Lattice constant a: calculated and measured

B2 ZnGd. Calculations give 3.537 Å with GGA-PBEsol, 3.492 Å with LDA and 3.607 Å with GGA-PBE. Measurements give 3.6 Å (CsCl type, powder, 302 K, X-ray diffraction), 3.602 Å (CsCl type) and 3.618 Å (diffraction).

BaVO3 (Pm-3m). Calculations give 3.915 Å with GGA-PBEsol, 3.967 Å with GGA-PBE and 3.938 Å with r²SCAN. Measurements give 3.943 Å (295 K, Rietveld analysis of diffraction data).

Sc2Ir5CoB2 (P4/mbm). Calculations give 9.394 Å with GGA-PBE. Experiment gives 9.303 Å (Ti3Co5B2 type, 298 K).

KLaTiO4 (P4/nmm). Calculations give 3.819 Å with GGA-PBEsol and 3.839 Å with r²SCAN. In the lab it is 3.841 Å (298 K, diffraction) and 3.842 Å (298 K, X-ray powder diffraction).

IrMn (P4/mmm). Calculations give 2.66 Å with GGA-PBEsol and 2.596 Å with LDA. Measurements give 2.726 Å (diffraction).

YCuSb2 (P4/nmm). Calculations give 4.268 Å with r²SCAN. Measurements give 4.258 Å (polycrystal, X-ray powder diffraction refinement).

GdPt3 (Pm-3m). Calculations give 4.08 Å with GGA-PBEsol. Measurements give 4.091 Å (diffraction).

BaAu2 (P6/mmm). Calculations give 4.87 Å with GGA-PBE, 4.845 Å with r²SCAN and 4.777 Å with GGA-PBEsol. In the lab it is 4.804 Å.

C40 TaGe2. Calculations give 4.942 Å with GGA-PBEsol and 4.971 Å with r²SCAN. Measurements give 4.948 Å (CrSi2 type).

Rb3YF6 (I4/mmm). Calculations give 7.006 Å with GGA-PBEsol. Experiment gives 6.55 Å (tetragonal).

HfPt8 (I4/mmm). Calculations give 8.431 Å with r²SCAN. In the lab it is 8.4 Å (polycrystal, X-ray diffraction at room temperature).

YbNi4Cd (F-43m). Calculations give 6.892 Å with GGA-PBEsol and 6.93 Å with r²SCAN. Experiment gives 6.983 Å and 6.975 Å (single crystal, 295 K, powder XRD with Si standard).